Task: estimate the G₀W₀@HSE06 result for Cs2Ag2TiS4 (cesium silver titanium sulfide) (space group P42/mcm) (after r2SCAN+rVV10 structural relaxation).
Answer: calculated least direct gap 3.51 eV

Task: estimate the HISS result for hexagonal Ce2O3 (cell and ions relaxed in r2SCAN+U).
Answer: calculated least direct gap 4.20 eV
Experimentally, Ce2O3 (P-3m1) has a band gap of 2.4 eV (optical measurement).

Q: What does G₀W₀@r2SCAN give for NbI5 (niobium iodide) (space group P-1) (after r2SCAN+rVV10 structural relaxation)?
A: The calculated least direct gap is 1.64 eV.

Task: estimate the HSE result for Tl2Hg3S4 (thallium mercury sulfide) (space group C2/c) (after r2SCAN+rVV10 structural relaxation).
Answer: calculated least direct gap 2.38 eV